Calculated properties

Within SevenNet-0 (machine-learned potential), Zr3Pt (Pm-3n) (remark: without LO-TO splitting) is found to have a top optical phonon of 168 cm-1. C54 TiSi2 (Fddd) (+1% biaxial strain in the (010) plane) was studied in MACE-MPA-0 (machine-learned potential), where its energy relative to the unstrained cell equals 3.244 meV/atom and its mean in-plane stress, positive in tension equals 3.609 GPa. Within HSE06, rhombohedral ScSbNi2O6 (R3) (-1% biaxial strain parallel to (11-20)) (remark: not the ground state; without LO-TO splitting) is found to have a top optical phonon of 737 cm-1. When unstrained ScSbNi2O6 (R3) is measured, the highest zone-centre phonon is 723 cm⁻¹ (polycrystal, unpolarised Raman). trigonal SnSbAsO6 (P312) was studied in MACE-MPA-0 (machine-learned potential), where its volume equals 13.9 Å³/atom.